Computed values

Formula	Space group	System	experiment	Method	Remark	Result
Ga5Al3N8	Cm	+1.2% biaxial strain in the (001) plane	-	HSE06@PBE	-	theoretical band gap 3.64 eV
ordered W0.75Mo0.25O3	No. 25	(001) biaxial strain, ε = +1.6%	-	DFT (r2SCAN)	-	theoretical smallest direct gap 0.648 eV
K2NiO2	No. 139	-	-	MACE-MPA-0 (machine-learned potential)	-	elastic constant C44 18.33 GPa; Poisson's ratio (Hill average) 0.264; longitudinal speed of sound in a polycrystal 4.965 km/s; transverse speed of sound in a polycrystal 2.812 km/s; elastic Debye temperature 335.8 K
ordered Hf0.5Ti0.5N	No. 123	(001) in-plane biaxial strain of +2%, no out-of-plane cell relaxation	-	LAK	-	density of states within about 0.2 eV of the Fermi level 0.441 states/eV per atom; mean Fermi velocity 6.995 10⁵ m/s; mean in-plane stress, positive in tension 11.97 GPa
Sc2C	No. 164	-	-	DFT-PBEsol	-	resistivity times mean free path, ρλ (along c) 36.19 10⁻¹⁶ Ω m²
CaBe2As2	No. 164	+1% strain applied along the [0001] axis	-	DFT (r2SCAN)	without LO-TO splitting	top optical phonon 470 cm⁻¹
CrBiO4	No. 63	-	-	DFT-PBE	-	volume 13.2 Å³ per atom
CoAuSn8	No. 21	-	-	DFT-PBEsol	-	lattice constant a 6.408 Å; lattice constant b 11.31 Å; lattice constant c 6.390 Å; density 8.642 g/cm³; mean distance to the nearest neighbour 2.686 Å; shortest distance from Sn to its first shell of neighbours 2.661 Å
VPd3	No. 139	in the unit cell of MnPd3	-	DFT-PBE	-	theoretical band gap 0.00 eV
ordered CuIn0.5Ga0.5O2	No. 164	in the unit cell of Cu2InAlO4	-	DFT-PBEsol	-	mean distance to the nearest neighbour 1.879 Å; mean distance from the Ga site to its 6 nearest neighbours 2.013 Å
LiMgPdAu	No. 216	-	-	DFT-PBEsol	-	theoretical band gap 0.00 eV
cubic BaZrO3	-	-	-	DFT-PBEsol	-	bulk modulus 161 GPa
ordered AlP0.5Sb0.5	No. 156	-	-	DFT (LDA)	-	lowest optical phonon at the zone centre (negative if imaginary) 70.01 cm⁻¹
Li5Cl4Br	I4/mmm	-	LiBr0.2Cl0.8 (alloy, Fm-3m): highest zone-centre phonon 189 cm⁻¹ (film, 295 K, far-infrared transmission minimum)	DFT-PBEsol	without LO-TO splitting	top optical phonon 368 cm⁻¹
AsSbSTe2	No. 160	-	-	DFT (LDA)	-	theoretical band gap 0.29 eV
Dy3Co6Si2	Im-3m	-	-	DFT-PBE	-	lattice constant a 8.712 Å
L21 Co2VSi	-	in the unit cell of Co2FeSi	-	DFT (r2SCAN)	-	theoretical band gap 0.00 eV
Mg3SSe2	No. 156	-	-	DFT-PBEsol	-	theoretical band gap 2.56 eV
ZrTi2Si2Ge	No. 65	+0.75% strain applied along the [100] axis	-	DFT-PBE	-	lattice constant a 3.787 Å; lattice constant b 4.566 Å; lattice constant c 11.36 Å; density 5.337 g/cm³; mean distance to the nearest neighbour 2.634 Å; shortest distance from Si to its first shell of neighbours 2.590 Å
ordered Ta0.25Nb0.75	No. 223	in the unit cell of TaMo3	-	MACE-MPA-0 (machine-learned potential)	-	lowest optical phonon at the zone centre (negative if imaginary) 80.16 cm⁻¹
CrSi	No. 198	-	formation enthalpy -60.4 kJ/mol (298 K)	AM05	doubtful	energy of formation -0.42 eV per atom
wurtzite ZnS	-	+2.25% strain along the [0001] axis, no transverse cell relaxation	-	DFT-PBEsol	-	energy relative to the unstrained cell 4.059 meV/atom; uniaxial stress, positive in tension 3.247 GPa
Fe5CuSe6	No. 148	(0001) biaxial strain, ε = +1.5%	-	DFT-PBE	-	strain normal to the (0001) plane -0.713 %
Na6BiSbO8	No. 3	-	-	PBE0@PBE	-	theoretical band gap 3.63 eV